DFT results

1. CsKBr2 (R-3m, rhombohedral), at a pressure of 2 GPa: PBEsol length of lattice vector a 4.645 angstrom, lattice parameter c 23.37 angstrom, crystallographic density Dx 3.785 g/cm^3, mean nearest-neighbor separation 3.255 angstrom, ⟨d⟩ from the Br site to its 6 NNs 3.319 angstrom
2. Ti2Co3Al3 (P-4m2, tetragonal): EAM (force field) cell volume per atom 14.7 Å³ per atom
3. CoNiB (Ima2, orthorhombic), ε_biax = -1.5% in the (001) plane: PBE length of lattice vector a 4.146 angstrom, unit-cell parameter b 4.899 angstrom, lattice parameter c 5.054 angstrom, crystallographic density Dx 8.311 g/cm^3, mean nearest-neighbor separation 2.101 angstrom, minimum distance from Ni to its nearest neighbors 2.112 angstrom
4. Y2ScAlO6 (P-6m2, hexagonal), ε_biax = +1% in the (0001) plane: GW (G0W0@PBEsol) computed band-gap energy 5.55 eV
5. LaYSc2O6 (P-6m2, hexagonal): PBE ΔEf -3.51 eV/atom
6. Sr2ZrTiO6 (P4/mmm, tetragonal), at a pressure of 6 GPa: PBE average electron effective mass 0.60 m_0
7. ZnSnO2 (P4mm, tetragonal): HSE06@PBE computed band-gap energy 2.21 eV
8. Ga5AlN4P2 (P3m1), -4.5% biaxial strain in the (0001) plane: PBE length of lattice vector a 3.260 angstrom, lattice parameter c 17.49 angstrom, crystallographic density Dx 5.092 g/cm^3, mean nearest-neighbor separation 2.015 angstrom, minimum distance from Ga to its nearest neighbors 1.964 angstrom, maximum first-shell Ga–neighbour separation r_max 2.224 angstrom
9. NaCuH2S2 (Pccm, orthorhombic), ε_biax = -1% in the (010) plane: r²SCAN (remark: doubtful) mh* (harmonic average over directions) 1.518 m_0
10. Sn3S5Se (P3m1, trigonal): PBE+D3(BJ) cell volume per atom 23.0 Å³ per atom
11. InGaN2 (P3m1, trigonal), uniaxial strain ∥ [0001]: -0.5%: HSE06@PBE computed band-gap energy 1.31 eV [expt.: In0.5Ga0.5N (alloy, wurtzite, P63mc): band gap = 1.75 eV (film, 295 K, optical absorption)]
12. PdNi3Si4 (Pm, monoclinic), ε_biax = +1% in the (001) plane: LDA length of lattice vector a 5.259 angstrom, unit-cell parameter b 3.383 angstrom, lattice parameter c 5.584 angstrom, crystallographic density Dx 6.600 g/cm^3, mean nearest-neighbor separation 2.286 angstrom, minimum distance from Si to its nearest neighbors 2.224 angstrom
13. Hf2Ta2NbC5 (R-3m, rhombohedral): optB88-vdW average DOS within approximately ±0.2 eV of the Fermi level 0.266 states/eV per atom
14. In2BP2As (I-4m2, tetragonal): PBE (remark: doubtful: it includes the strain energy of another functional's geometry) ΔEf 0.09 eV/atom
15. WTe2, sheet: r²SCAN electron affinity 3.74 eV
16. GdRuC4 (Pbam, orthorhombic): PBE+U cell volume per atom 10.9 Å³ per atom
17. SnSiC2 (P-4m2, tetragonal), ε_biax = -1.5% in the (110) plane: HSE06@PBE computed lowest direct bandgap 2.776 eV
18. Cu2HgSnSe4 (I-4, tetragonal), ε_biax = +2% in the (001) plane: PBE computed band-gap energy 0.00 eV [expt.: unstrained Cu2HgSnSe4 (tetragonal, I-42m): band gap = 0.17 eV]
19. Ge2Si (C2/m, monoclinic), at a pressure of 4 GPa: PBE computed lowest direct bandgap 1.054 eV
20. CsPbBr3 (I4/mcm, tetragonal): SCAN (remark: doubtful: it includes the strain energy of another functional's geometry) ΔEf -1.55 eV/atom
21. NbWSSe3 (P3m1): PBE+D3(BJ) ΔEf -0.77 eV/atom
22. LaYO3 (P3m1, trigonal): r²SCAN average electron effective mass 1.19 m_0
23. Rh2S3 (R-3c), at 3 GPa: PBE computed band-gap energy 0.45 eV [expt.: Rh2S3 (Pbcn) at ambient pressure: band gap = 0.8 eV (300 K, thermal activation)]
24. Cd2STe (P3m1, trigonal), ordered, space group P3m1, 12% unlike pairs: r²SCAN cell volume per atom 30.1 Å³ per atom